Calculations on diopside (MgCaSi<sub>2</sub>O<sub>6</sub>) with PBE0 yield an optical permittivity ε<sub>opt</sub> of 2.77. In experiments on VMgLiO4 (Cmcm), the static permittivity is 9.1 (microwave dielectric measurement). Calculations on VMgLiO<sub>4</sub> (space group Cmcm) with r²SCAN+rVV10 yield a static dielectric constant of 9. Calculations on perovskite CuKF<sub>3</sub> (space group I4/mcm) with MS2 (remark: without LO-TO splitting) yield a highest phonon wavenumber at q = 0 (without LO–TO splitting) of 502 cm⁻¹. Experiment gives W2LuKO8 (C2/c) a Debye temperature of 303 K (calorimetric, T^3 term of the low-temperature heat capacity). With r²SCAN+D3, we obtain for monoclinic W<sub>2</sub>LuKO<sub>8</sub> a longitudinal sound velocity of 4.68 km s⁻¹, a transverse acoustic velocity of 2.39 km s⁻¹ and a Debye temperature of 335 K.